Benchmark for LaB4 (P4/mbm)

### Volume
| source | value | notes |
|---|---|---|
| experiment | 11.21 Å³/atom | diffraction |
| DFT-LDA | 10.73 Å³/atom | calculated |
| BEEF-vdW | 11.2 Å³/atom | calculated |
| MACE-MPA-0 (a learned potential that was trained on PBE), at its own relaxed structure and not DFT's | 11.22 Å³/atom | calculated |
| DFT (PBEsol) | 10.96 Å³/atom | calculated |
| r²SCAN+D4 | 11.12 Å³/atom | calculated |
| PET-MAD-S 1.6 (machine-learned potential) | 11.24 Å³/atom | calculated |
| DFT (PBE) | 11.18 Å³/atom | calculated |
| optB88-vdW | 11.21 Å³/atom | calculated |
| PBE0 | 11.09 Å³/atom | calculated |
| HSE06 hybrid DFT | 11.07 Å³/atom | calculated |
| r2SCAN meta-GGA | 11.23 Å³/atom | calculated |
| LAK | 11.38 Å³/atom | calculated |
| r²SCANh | 11.19 Å³/atom | calculated |
| SCAN | 11.13 Å³/atom | calculated |

### Density
| source | value | notes |
|---|---|---|
| experiment | 5.4 g/cm³ | tetragonal, theoretical density |
| experiment | 5.39 g/cm³ | X-ray lattice parameters |
| experiment | 5.44 g/cm³ | UB4 type, X-ray density |
| experiment | 5.392 g/cm³ | X-ray density |
| DFT (PBE) | 5.41 g/cm³ | calculated |
| r2SCAN meta-GGA | 5.39 g/cm³ | calculated |

### Band gap
| source | value | notes |
|---|---|---|
| experiment | 0 eV | metallic, no gap |
| DFT-LDA | 0.00 eV | calculated |
| DFT (PBEsol) | 0.00 eV | calculated |
| DFT (PBE) | 0.00 eV | calculated |
| r2SCAN meta-GGA | 0.00 eV | calculated |